Simulation summary

formula & symmetry & system & measured & functional & result \\
\hline
defect chalcopyrite CdAl2Te4 & I-4 & - & - & HSE06 & theoretical E_g^dir 2.505 eV \\
antifluorite Li2O & - & -4.5% (110) biaxial strain & - & HSE06 & theoretical E_g^dir 7.565 eV \\
Cd5OSe4 & I-4m2, #119 & - & - & HSE06 & theoretical E_g^dir 1.204 eV \\
Cd6Se5Te & P3m1, #156 & - & - & HSE12 & theoretical E_g^dir 1.178 eV \\
Cd5SeTe4 & I-4m2 & - & Cd5SeTe4 (alloy, F-43m): band gap = 1.43 eV (photoluminescence) & HISS & theoretical E_g^dir 1.755 eV \\
Ba4SbCl5 & Immm, #71 & at the lattice parameters of Ba4AsCl5 & - & LDA & theoretical E_g^dir 1.020 eV \\
MgCs2GeTe4 & I-42m, #121 & - & - & HSE06 & theoretical E_g^dir 2.008 eV \\
Li3HF2 & Immm, #71 & - & - & RS-DDH & theoretical E_g^dir 9.460 eV \\
Al4P3Sb & R3m, #160 & ε_[0001] = +1.2%, uniaxial & - & HSE06 & theoretical E_g^dir 1.361 eV \\
Ga2Al4P3Sb3 & P-4m2 & - & - & r2SCAN & theoretical E_g^dir 0.809 eV \\
InCdPS & R3m, #160 & ε_[0001] = -1.2%, uniaxial & - & PBEsol & theoretical E_g^dir 0.702 eV \\
PtSn2S4Se2 & C2/m, #12 & - & - & r²SCAN50 & theoretical E_g^dir 4.073 eV \\
SnCs2Cl2I2 & I4/mmm, #139 & - & optical gap = 2.62 eV & r2SCAN & theoretical E_g^dir 1.763 eV \\
chalcopyrite InCuS2 & I-42d, #122 & at 4.5 GPa & InCuS2 (chalcopyrite, I-42d) at ambient pressure: band gap = 1.55 eV (single crystal, optical absorption) & HSE06 & theoretical E_g^dir 1.361 eV \\
ScAl3N4 & Amm2 & at 20 GPa & - & GLLB-SC & theoretical E_g^dir 5.672 eV \\
GaScN2 & P2/m, #10 & (100)-plane biaxial strain: +2.4%, cell clamped out of plane & - & RS-DDH & theoretical E_g^dir 2.169 eV \\
GeSiC2 & P-6m2 & at 6 GPa & - & r²SCANh & theoretical E_g^dir 2.272 eV \\
Cd2MgS3 & Immm, #71 & under +3% shear between [010] and [001] & - & r2SCAN & theoretical E_g^dir 1.226 eV \\
Cu2BaO2 & I41/amd, #141 & under +4.5% shear between [100] and [001] & - & HSE06 & theoretical E_g^dir 2.582 eV; strain energy per atom 2.301 meV/atom; τ 0.996 GPa \\
Al2S2ClBr & Cm, #8 & - & - & TASK & theoretical E_g^dir 4.887 eV \\
CaSn2N2 & R-3m & - & - & r²SCANh & theoretical E_g^dir 2.040 eV \\
Zr3SSe5 & P3m1, #156 & - & - & evGW@r²SCAN & theoretical E_g^dir 1.986 eV \\
CsH2I & Pmmn, #59 & +2.4% (001) biaxial strain & - & HSE06 & theoretical E_g^dir 5.509 eV \\
Mo2WSTe3Se2 & Cm, #8 & (001)-plane biaxial strain: +3%, cell clamped out of plane & - & RS-DDH & theoretical E_g^dir 1.418 eV \\